calcium selenate (I-4, no. 82) / LDA (remark: doubtful) / hole mass (harmonic mean over directions): 6.154 m_e
strontium dioxide (Cmcm, no. 63), +2% (001) biaxial strain / r2SCAN+D3(BJ) / volume: 17.7 Å³/atom; vs experiment: unstrained SrO2 (I4/mmm): volume = 13.76 Å³/atom (diffraction)